PbTl3Cs2 in #15 by DFT-r2SCAN → V/N 44.1 Å3/atom
Mo2ErSbO9 in #15 by DFT-r2SCAN → V/N 15.3 Å3/atom
CaSrBa2 in #71 by DFT-r2SCAN → V/N 57.7 Å3/atom
Ba4PtSBr2 in P2/m by r²SCAN+rVV10 → V/N 35.5 Å3/atom
Zn2Ni4Y in #139 by DFT-r2SCAN → V/N 13.5 Å3/atom
Ga2RuSc3 in #123 by DFT-r2SCAN → V/N 17.9 Å3/atom
Cs3YF7 in Cm by DFT-r2SCAN → V/N 22.7 Å3/atom
Zn3NiMg2 in #166 by DFT-r2SCAN → V/N 14.9 Å3/atom
SnAg in #194 by DFT-r2SCAN → V/N 23.1 Å3/atom
InZn4Ag8 in #12 by DFT-r2SCAN → V/N 16.6 Å3/atom
Rb2N3 in Fdd2 by r²SCAN+rVV10 → V/N 38.5 Å3/atom
VLi2Cs2Te4 in #21 by r²SCAN+rVV10 → V/N 35.3 Å3/atom
Ba4RhI3 in P2/c by r²SCAN+rVV10 → V/N 42.0 Å3/atom
CeErS3 in P21/m by DFT-r2SCAN → V/N 23.1 Å3/atom [observed: CeErS3 (Pnma): volume = 23.05 Å³/atom (193 K, diffraction)]
NaMnS2 in Pmn21 by DFT-r2SCAN → V/N 19.0 Å3/atom
Al2PtFe in #225 by DFT-r2SCAN → V/N 13.2 Å3/atom
KLiAgF6 in C2 by DFT-r2SCAN → V/N 15.5 Å3/atom
ScNiGe3 in Cmmm by DFT-r2SCAN → V/N 16.8 Å3/atom
Cu5Pt6Nb in #65 by DFT-r2SCAN → V/N 14.0 Å3/atom
AgTiB in #164 by DFT-r2SCAN → V/N 13.1 Å3/atom
Ac2ONF in #156 by DFT-r2SCAN → V/N 19.1 Å3/atom
WTiMgBa3O9 in #186 by DFT-r2SCAN → V/N 13.8 Å3/atom
SnPdNiLaSb in #129 by DFT-r2SCAN → V/N 21.2 Å3/atom
SnGaBiO5 in #15 by DFT-r2SCAN → V/N 13.3 Å3/atom